At the HSE level, Pb3MoO6 (C2/m, No. 12) (under biaxial strain of -1% in the (001) plane) shows a computed smallest direct gap of 2.002 eV, a median energy of the optical transitions of 5.986 eV, an energy relative to the unstrained cell of 1.497 meV/atom and a mean in-plane stress, positive in tension of -1.408 GPa.
At the PBE0 level, CdSiSbAs (I2_12_12_1, No. 24) shows a computed smallest direct gap of 1.391 eV.
At the HSE06+D3 level, Bi2Se3 (C2/m) (at 1 GPa) shows a computed smallest direct gap of 0.862 eV. In experiments on Bi2Se3 (tetradymite, R-3m) at ambient pressure, the band gap is 0.27 eV (298 K).
According to PBEsol+D3(BJ), C4H12F4O2Se2Sn2 (P-1) (+2.4% uniaxial strain along [100]) has a computed smallest direct gap of 3.942 eV.
According to HSE06+D3(BJ), In3Ga5Se5S3 (P3m1, No. 156) (under biaxial strain of +0.75% in the (0001) plane) has a computed smallest direct gap of 1.504 eV.
According to GW (G₀W₀@PBE), ordered Sn0.25Ge0.75O2 (C2/m, No. 12) (-2% [100] uniaxial strain) has a computed smallest direct gap of 3.269 eV.
According to r²SCAN, ordered Al0.75Ga0.25O (C2, No. 5) (under biaxial strain of +2% in the (001) plane) has a computed smallest direct gap of 3.037 eV.
According to LDA, HgBr (I4/mmm, No. 139) (lattice parameters set to HgCl values) has a computed smallest direct gap of 2.561 eV.
At the HSE level, Cu4CdHgSn2Te8 (Amm2, No. 38) shows a computed smallest direct gap of 0.419 eV.
At the LDA level, dolomite-type MgCdC2O6 (R-3, No. 148) shows a computed smallest direct gap of 4.439 eV.
According to HSE06+D3, Ga2InB3N6 (P-62m, No. 189) has a computed smallest direct gap of 1.973 eV.
According to GW (G₀W₀@HSE06), alpha-BaCu2Se2 (+2.4% biaxial strain parallel to (001), zero out-of-plane strain) has a computed smallest direct gap of 1.521 eV. When unstrained BaCu2Se2 (Pnma) is measured, the band gap is 1.63 eV (diffuse reflectance).